DFT results

When Pd2Si (P-62m) is measured, the volume is 13.94 Å³/atom (diffraction).
Task: estimate the PBE+D3 result for hexagonal Pd2Si.
Answer: volume per atom 13.9 Å3/atom

As measured, LaAuSb2 (P4/nmm) has a volume of 25.66 Å³/atom (diffraction).
Task: estimate the BEEF-vdW result for LaAuSb2 in P4/nmm.
Answer: volume per atom 27.1 Å3/atom

Task: estimate the BLYP result for Ti2GeC MAX phase.
Answer: volume per atom 14.0 Å3/atom

Experiment gives Bi12TiO20 (I23) a volume of 16.09 Å³/atom (293 K, diffraction).
Q: What does r2SCAN0 give for Bi12TiO20 in I23?
A: The volume per atom is 15.9 Å3/atom.

Measurements on KBaB5O9 (P21/c) find a volume of 12.29 Å³/atom (296 K, diffraction).
Q: What does r2SCAN+D3 give for KBaB5O9 in P2_1/c?
A: The volume per atom is 12.2 Å3/atom.

As measured, CsAuCl3 (I4/mmm) has a volume of 30.49 Å³/atom (diffraction).
Task: estimate the MS2 result for mixed-valence perovskite CsAuCl3.
Answer: volume per atom 30.8 Å3/atom

In experiments on Rb2ZrF6 (P-3m1), the volume is 17.60 Å³/atom (diffraction).
Q: What does DFT (LDA) give for Rb2ZrF6 in P-3m1?
A: The volume per atom is 15.7 Å3/atom.

In experiments on PbCl2 (Pnma), the volume is 25.91 Å³/atom (diffraction).
Q: What does MACE-MPA-0 (a learned potential that was trained on PBE), at its own relaxed structure and not DFT's give for cotunnite (PbCl2) in Pnma?
A: The volume per atom is 27.9 Å3/atom.